First-principles data

PBE+D3(BJ) gives B2 MgLa (-2% biaxial strain in the (001) plane) a mean density of states in a window of roughly ±0.2 eV centred on EF of 0.991 states/eV per atom, an average Fermi velocity of 3.842 10⁵ m/s, a ΔE vs. the undeformed cell of 3.507 meV/atom and a mean in-plane stress σ∥ (positive = tensile) of -0.915 GPa. DFT-LDA predicts that LiBS2 [P3m1] (-1% uniaxial strain along [0001]) has a V/N of 14.2 Å³/atom. DFT (PBE) predicts that CuNi [P-6m2] (at 7.5 GPa) has a V/N of 10.9 Å³/atom. SevenNet-l3i5 (machine-learned potential) gives CoIrNi2Si4 [Pm] a shear modulus (VRH average) of 44.74 GPa, a Young's modulus (Voigt–Reuss–Hill average) of 124.0 GPa, a ν_VRH of 0.386, a longitudinal sound speed in the polycrystalline material of 5.548 km s⁻¹, a vt (polycrystal) of 2.390 km s⁻¹ and a Debye temperature from elastic wave velocities of 344.2 K. r2SCAN meta-GGA gives Li3In2CoO6 [C2/m] a formation energy of -1.88 eV atom⁻¹. r2SCAN+rVV10 predicts that Pb2BiNbO6 [Amm2] has a formation energy of -1.82 eV atom⁻¹. r2SCAN meta-GGA predicts that BiGa2AlP4 [Pm] has a mean density of states in a window of roughly ±0.2 eV centred on EF of 0.063 states/eV per atom. PBE+U gives Li2CaV2O7 [Cmcm] an a of 17.58 Å, a unit-cell parameter b of 5.335 Å and a lattice parameter c of 5.341 Å. r2SCAN+D3(BJ) predicts that ordered In0.5Al0.5N [Pmc2_1] has a theoretical energy gap of 1.82 eV. Experiment gives In0.5Al0.5N (alloy, wurtzite, P63mc) an optical gap of 2.56 eV (film, sputtered on sapphire, degenerate n-type 10^20-10^21 cm-3, Burstein-Moss shifted). DFT (PBEsol) gives Mn2Fe2PtNi3 [Amm2] a net magnetization of 1.74 μB per atom. DFT (PBE) predicts that Fe2Co2N [P4/mmm] (-1.6% biaxial strain in the (001) plane) has a strain perpendicular to the (001) plane of 1.061 %. DFT-LDA predicts that B1 AlAs has a V/N of 17.8 Å³/atom. When AlAs (F-43m) is measured, the volume is 22.67 Å³/atom (diffraction). r2SCAN meta-GGA gives MnFe2Pd4Pt5 [Pmm2] a mean density of states in a window of roughly ±0.4 eV centred on EF of 0.657 states/eV per atom, a spin polarisation of the electronic states near the Fermi level of -19.41 % and a maximum site-projected spin moment of 4.015 μ_B. DFT-LDA predicts that AgGaSn [I4mm] (+2% biaxial strain in the (001) plane, other dimensions held) has a theoretical energy gap of 0.00 eV. SevenNet-l3i5 (machine-learned potential) predicts that Ga2Al2GeO8 [Cm] (+1.6% biaxial strain in the (001) plane) has a V/N of 11.0 Å³/atom. rev-vdW-DF2 predicts that ordered Cd0.5Zn0.5O [P4/mmm] has a calculated density of 7.095 g cm⁻³, an average nearest-neighbor distance of 2.122 Å, an a of 3.976 Å, a lattice parameter c of 3.106 Å and a mean bond length between the Zn site and its 4 nearest neighbours of 1.988 Å. DFT (PBEsol) predicts that SrCuSb [P6_3/mmc] has a lowest optical phonon frequency at Γ (imaginary shown as negative) of 66.08 cm^-1. rev-vdW-DF2 gives Sc2Ge2Te5 [P-3m1] (at 4 GPa) (remark: doubtful) an electron effective mass of 0.44 mₑ. rev-vdW-DF2 predicts that WMoSSe3 [P3m1] (+3% shear strain between [1-100] and [11-20]) has an average nearest-neighbor distance of 2.490 Å, a min. S–1NN distance of 2.418 Å and a distance from sulfur to the furthest atom in its first coordination sphere of 2.441 Å. DFT (PBEsol) predicts that Hf2ZrTiO8 [Pm] (remark: doubtful) has a hole effective mass (harmonic mean over directions) of 1.448 mₑ. r2SCAN meta-GGA gives InCu3O2 [R-3m] (+1.2% biaxial strain in the (0001) plane) a V/N of 15.9 Å³/atom. HSE06@PBE gives Y3NbO7 [Cmmm] (at 20 GPa) a theoretical minimum direct band gap of 4.768 eV. LAK predicts that Ta3Nb3Si2 [R32] has a mean density of states in a window of roughly ±0.2 eV centred on EF of 1.066 states/eV per atom. r2SCAN meta-GGA predicts that ordered NbAs0.75P0.25 [P1] (P1 order with 50% unlike pairs) has a formation energy of -0.87 eV atom⁻¹.